Simulation summary

Q: What does PET-OMat-S (machine-learned potential) give for Ta3IrO8 (space group P2/m)?
A: The compression modulus is 233 GPa.

Q: What does DFT-PBE give for a sheet of GaSbTe3?
A: The WF is 5.00 eV.

Task: estimate the mBJ result for PbSi5C4Ge2 (space group R3).
Answer: calculated band gap 0.64 eV

Task: estimate the PET-OMat-S (machine-learned potential) result for Ge3N2P2 (space group P21/m).
Answer: mean atomic volume 17.3 Å³ per atom

Task: estimate the DFT-PBEsol result for ordered Sn0.5Ge0.5 (space group C2/m) (ε_biax = +3% in the (010) plane) (remark: without LO-TO splitting).
Answer: highest Γ-point phonon frequency 166 cm^-1

Task: estimate the PET-MAD-S 1.6 (machine-learned potential) result for GeSi3O8 (space group P-4) (+1.5% biaxial strain in the (001) plane).
Answer: mean atomic volume 15.5 Å³ per atom

Task: estimate the GFN1-xTB (tight binding) result for h-BN (space group P63/mmc) (+1.6% [11-20] uniaxial strain, lateral dimensions fixed) (remark: doubtful).
Answer: direction-averaged hole mass m_h (harmonic mean) 1.271 m0

Task: estimate the DFT-PBE result for Fe3Pt3PdNi5 (space group Pm) (uniaxial [100] strain of +1.5%).
Answer: magnetic moment per atom 1.18 μ_B/atom

Task: estimate the GW (G0W0 from LDA) result for SnMoS4 (space group P-6m2).
Answer: calculated band gap 0.43 eV

Task: estimate the DFT-r2SCAN result for ordered ZnS0.2Se0.4Te0.4 (space group Imm2) (uniaxial [100] strain of -2.4%).
Answer: electron effective mass m* 0.14 m0

Q: What does DFT-PBE give for Y2BiO2 (space group I4/mmm) (ε_biax = +0.75% in the (001) plane)?
A: The mean atomic volume is 20.7 Å³ per atom.

Task: estimate the MACE-MPA-0 (machine-learned potential) result for eta-AuSn4 (space group Ccce) (+1% biaxial strain in the (001) plane).
Answer: mean atomic volume 26.4 Å³ per atom
When unstrained AuSn4 (Aea2) is measured, the volume is 24.84 Å³/atom (diffraction).

Task: estimate the DFT (LDA) result for ordered Mg0.25Cd0.25Zn0.5O (space group P3m1) (P3m1 ordering, 10% unlike pairs).
Answer: relative energy taking the P3m1 atomic ordering with 20% unlike-species pairs as zero 2.114 meV/atom

Task: estimate the PBE0@PBE result for PbGa2O4 (space group Cc) (ε_biax = +0.75% in the (001) plane).
Answer: calculated lowest direct bandgap 5.657 eV

Q: What does PBE+D3(BJ) give for beta-TiCl3 (in the ZrCl3 lattice)?
A: The mean nearest-neighbour distance is 2.425 Å and the mean bond length between the Ti site and its 6 nearest neighbours is 2.425 Å.

Q: What does DFT-PBE give for ordered Zr0.5Hf0.5O2 (space group P-4m2) (ε_biax = +1% in the (001) plane)?
A: The total energy per atom referenced to zero strain is 3.662 meV/atom and the avg. in-plane stress (+ = tension) is 5.257 GPa.

Task: estimate the TPSS result for Pt2CuIn (space group P4/mmm).
Answer: density of electronic states g(E) within roughly 0.2 eV on either side of the Fermi level 0.260 states/eV per atom and mean carrier speed at the Fermi energy 6.282 10⁵ m/s

Task: estimate the r2SCAN+D4 result for In2GaAlO6 (space group P-6m2) (+3% uniaxial strain along [0001]).
Answer: calculated lowest direct bandgap 2.405 eV

Task: estimate the DFT (LDA) result for ordered Hf0.5Ti0.5Se2 (space group Pc).
Answer: calculated band gap 0.24 eV

Task: estimate the DFT-r2SCAN result for ordered Zr0.5Hf0.5N (space group P4/mmm).
Answer: ΔH_f -1.91 eV/atom

Task: estimate the DFT-PBE result for CoVFeSi2 (space group Pbcm).
Answer: largest local magnetic moment (spin contribution) 1.030 μB

Q: What does DFT-PBE give for PbMg2Se3 (space group P-3m1)?
A: The ΔH_f is -0.98 eV/atom.

Task: estimate the DFT-PBE result for L11 PtCu (uniaxial [0001] strain of +2%).
Answer: avg. transverse strain ε_T -0.453 %

Task: estimate the DFT-PBE result for PbBr2 (space group P42/mnm) (ε_biax = +0.5% in the (001) plane).
Answer: direction-averaged hole mass m_h (harmonic mean) 0.916 m0